{"compound": "Zr4S2SeTe5", "space_group": "Pm", "system": "on the lattice of Mo4S2SeTe5", "method": "LDA", "calculated band gap [eV]": 0.00}
{"compound": "SiO2", "space_group": "No. 33", "lab value": "SiO2 (P3221): volume 12.56 Å³/atom (298 K, diffraction)", "method": "non-SCC DFTB (tight binding)", "volume [Å³ per atom]": 13.9}
{"compound": "zirconium nickel silicide Zr7NiSi8", "space_group": "No. 6", "method": "MACE-MPA-0 (machine-learned potential)", "volume [Å³ per atom]": 17.2}
{"compound": "vanadium tungsten carbide VWC", "space_group": "No. 31", "system": "uniaxial strain ∥ [100]: -0.8%", "method": "revPBE", "density of states within about 0.2 eV of the Fermi level [states/eV per atom]": 0.536}
{"compound": "TiTaAl2 intermetallic", "space_group": "No. 12", "system": "uniaxial strain ∥ [010]: -0.75%", "method": "r2SCAN", "density of states within about 0.4 eV of the Fermi level [states/eV per atom]": 0.568}
{"compound": "cobalt nickel silicide Co2NiSi6", "space_group": "No. 139", "system": "ε_biax = +2% in the (100) plane, all other strains zero", "method": "optB88-vdW", "density of states within about 0.2 eV of the Fermi level [states/eV per atom]": 0.286}
{"compound": "Ge2VPS5", "space_group": "P3m1", "method": "LDA", "density of states at the Fermi level [states/eV per atom]": 0.668, "spin polarisation near the Fermi level [%]": 69.37, "largest spin moment on one atom [μB]": 1.707}
{"compound": "Ba2SrTi3O9", "space_group": "Cmmm", "system": "-2.4% uniaxial strain along [100]", "method": "PBE", "energy relative to the unstrained cell [meV/atom]": 6.610, "uniaxial stress, positive in tension [GPa]": -6.888}
{"compound": "indium cadmium manganese chloride In2CdMnCl6", "space_group": "No. 146", "method": "PBE", "hole mass (harmonic mean over directions) [m_e]": 1.364, "largest spin moment on one atom [μB]": 4.296}
{"compound": "Pb2ScTaO6", "space_group": "P4/mmm", "method": "PBEsol", "density [g/cm³]": 9.182, "mean distance to the nearest neighbour [Å]": 2.138, "lattice constant a [Å]": 4.039, "lattice constant c [Å]": 8.161, "mean distance from the Pb site to its 12 nearest neighbours [Å]": 2.876}
{"compound": "ordered Ca0.5Sr0.5ZrO3", "space_group": "No. 65", "method": "rigid-ion Morse (force field)", "volume [Å³ per atom]": 13.7}
{"compound": "CaCdCl4", "system": "sheet", "method": "PBE", "ionization energy [eV]": 8.05}
{"compound": "Bi2Te2Se", "system": "2D sheet", "method": "WC", "calculated band gap [eV]": 0.95}
{"compound": "CoPt2Ni intermetallic", "space_group": "No. 65", "system": "(100) biaxial strain, ε = +1.5%", "method": "optB86b-vdW", "remark": "not the ground state", "density of states within about 0.4 eV of the Fermi level [states/eV per atom]": 1.584, "largest spin moment on one atom [μB]": 1.813}
{"compound": "YPO4", "space_group": "No. 141", "system": "in the unit cell of YAsO4", "lab value": "unstrained YPO4 (I41/amd): optical gap 8.55 eV (powder, 7 K, exciton peak in VUV luminescence excitation spectrum)", "method": "LDA", "calculated smallest direct gap [eV]": 5.223}
{"compound": "Co4Mn3Al intermetallic", "space_group": "No. 229", "method": "optB88-vdW", "volume [Å³ per atom]": 11.4}